Simulation summary

Formula, Symmetry, Functional, Remark, Cell volume per atom [A^3/atom], experimental value
zinc-blende germanium carbide, -, PET-OMat-S (machine-learned potential), -, 12, -
InAl3Ga2As6, P3m1, GGA-PBEsol, doubtful, 24, -
Co3Ni2Si10, Immm, MACE-MPA-0 (machine-learned potential), -, 13, -
Co3PdSi4, R3, GGA-PBE, -, 12, -
Pd5Pt7Zn2Al2, I-42m, GGA-PBEsol, -, 14, -
La3LuO6, P3m1, MACE-MPA-0 (machine-learned potential), -, 16, -
B2 NiAl, Pm-3m, GGA-PBEsol, -, 12, volume 11.96 Å³/atom (diffraction)
PtCo2NiAl4, P4/mmm, GGA-PBE, -, 12, -
Ga4AlAs4Sb, Cm, PET-OMAD-S (machine-learned potential), -, 24, -
NiAs-type nickel bismuthide, P63/mmc, r2SCAN meta-GGA, -, 19, -
NaLi5MnCl8, Immm, MACE-MPA-0 (machine-learned potential), -, 20, -
Ti2N2O, Cmc21, GGA-PBE, -, 17, -